barium magnesium lead oxide Ba$_{6}$MgPbO$_{2}$ [Fm$\bar{3}$m], +2% (001) biaxial strain, out-of-plane dimension fixed / LDA / calculated E$_{g}$: 0.00 eV
In$_{4}$BAs$_{3}$Sb$_{2}$ [Cm], biaxially strained by +2% in the (001) plane / r2SCAN / distance from antimony to the furthest atom in its first coordination sphere: 2.495 Å / (001) out-of-plane strain: -1.484 %
Nb3TaC3 [R3m] / MACE-MPA-0 (machine-learned potential) / formation enthalpy: -0.55 eV per atom
δ′-NbN [P6$_{3}$/mmc], at 1.5 GPa / PBEsol / average volume per atom: 10.6 Å³ per atom [experimental value: NbN (P63/mmc) at ambient pressure: volume 10.55 Å³/atom (diffraction)]
eta-AuSn$_{4}$ [Ccce] / r2SCAN / average volume per atom: 25.5 Å³ per atom [experimental value: AuSn4 (Aea2): volume 24.84 Å³/atom (diffraction)]
Bi$_{2}$Ge$_{2}$S$_{7}$ [C2/m] / LAK / median optical excitation energy: 4.150 eV
cesium gallium telluride CsGaTe$_{2}$ [Ama2] / PBEsol / average volume per atom: 44.6 Å³ per atom [experimental value: CsGaTe2 (C2/c): volume 38.40 Å³/atom (diffraction)]
Y5AgSe8 [I-4], +3.38% shear strain between [001] and [100] / N12 / calculated minimum direct energy gap: 1.623 eV
cesium gold selenide CsAuSe$_{2}$ [P4/mbm] / WC / calculated minimum direct energy gap: 1.267 eV
Ru-Ir-Co compound Ru$_{3}$Ir$_{4}$Co [Amm2] / LDA (remark: doubtful: it includes the strain energy of another functional's geometry) / formation enthalpy: 0.02 eV per atom
Sc-Ta-Mn compound Sc$_{2}$TaMn$_{2}$ [Cmmm] / r2SCAN / net spin moment: 0.47 μ_B/atom
Sb$_{3}$Se$_{4}$ [R$\bar{3}$m], -1.2% [11$\bar{2}$0] uniaxial strain / vdW-DF / electronic DOS in a window of about ±0.2 eV centered on the Fermi energy: 0.436 states/eV per atom / applied uniaxial stress (σ > 0 for tension): 0.323 GPa
Co-Cu compound Co$_{4}$Cu [R$\bar{3}$m] / MACE-MPA-0 (machine-learned potential) / formation enthalpy: 0.05 eV per atom
Fe-Ga-Tl compound Fe$_{3}$GaTl$_{2}$ [P4/mmm] / MACE-MPA-0 (machine-learned potential) / formation enthalpy: 0.44 eV per atom
Pb$_{2}$MgSSe$_{2}$ [I4mm] / r2SCAN / mass density: 6.697 g/cm3 / avg. NN distance r$_{NN}$: 2.726 Å / lattice parameter along the a axis: 4.207 Å / c: 17.61 Å / ⟨d$_{NN}$⟩ (Mg site, 6-fold coordination): 2.853 Å
lead mercury selenide Pb$_{5}$HgSe$_{6}$ [C2/m], biaxially strained by -1.5% in the (001) plane / HSE06 / average volume per atom: 28.1 Å³ per atom
GaPbIO$_{6}$ [P312] / r2SCAN / Debye characteristic temperature from elastic data: 367.5 K
thallium tin fluoride Tl$_{2}$SnF$_{6}$ [Fm$\bar{3}$m] / SevenNet-l3i5 (machine-learned potential) / average volume per atom: 19.6 Å³ per atom
strontium zirconium selenide SrZrSe$_{3}$ [Pnma], +1% [001] uniaxial strain / PBEsol / E$_{strain}$: 0.467 meV/atom / applied uniaxial stress (σ > 0 for tension): 0.614 GPa
Al3BAs3Sb [Amm2], -3% uniaxial strain along [001] / HSE06 / distance from antimony to the furthest atom in its first coordination sphere: 2.633 Å / average lateral strain: 0.960 %
Co-Pb compound Co$_{7}$Pb [I4/mmm] / r2SCAN+SOC / electronic DOS in a window of about ±0.2 eV centered on the Fermi energy: 0.902 states/eV per atom / maximum atom-resolved spin moment: 1.844 μ_B / largest single-atom μ$_{orb}$ (magnitude): 0.081 μ_B
CTe$_{2}$ [Pbcn], at 1.5 GPa / evGW0@r2SCAN / calculated minimum direct energy gap: 1.423 eV
strontium carbide SrC$_{2}$ [C2/m] / HSE06 / calculated E$_{g}$: 3.73 eV
In$_{2}$GaPBi$_{2}$ [I$\bar{4}$m2], under +3.6% shear between [001] and [110] / LDA / calculated E$_{g}$: 0.00 eV
Ti$_{3}$GeO [Pm$\bar{3}$m], in the Ti$_{3}$PbO lattice / PBEsol / net spin moment: 0.39 μ_B/atom
TiO [P-62m], +0.75% biaxial strain in the (0001) plane / GFN1-xTB (tight binding) / electronic DOS in a window of about ±0.2 eV centered on the Fermi energy: 0.907 states/eV per atom / E$_{strain}$: 1.558 meV/atom / average of the two in-plane principal stresses (tension taken as positive): 2.682 GPa
Y5Lu3Sb8 [R-3m] / r2SCAN / average volume per atom: 29.3 Å³ per atom
sodium copper sulfide NaCuS [Pnma], in the AgCuS lattice / PBEsol / harmonic mean of the directional hole effective masses: 0.186 mₑ
Zr-Ta compound Zr$_{5}$Ta [P$\bar{6}$2m] / SevenNet-0 (machine-learned potential) (remark: without LO-TO splitting) / ω$_{max}$(Γ): 140 cm^-1
Ru-Cu-Al compound Ru$_{5}$CuAl$_{6}$ [Cmmm] / vdW-DF3-opt1 / electronic DOS in a window of about ±0.4 eV centered on the Fermi energy: 0.562 states/eV per atom
SrBiFeSnO$_{6}$ [R3], in the SrBiFeTiO$_{6}$ lattice / r2SCAN / Hill-averaged shear modulus G$_{H}$: 73.61 GPa / isotropic Young's modulus in the Voigt–Reuss–Hill (VRH) scheme: 193.9 GPa / C$_{11}$: 298.1 GPa / C$_{12}$: 166.3 GPa / C$_{13}$: 109.2 GPa / C$_{33}$: 247.3 GPa
Ga4AlP3As2 [Imm2] / PBEsol (remark: without LO-TO splitting) / ω$_{max}$(Γ): 430 cm^-1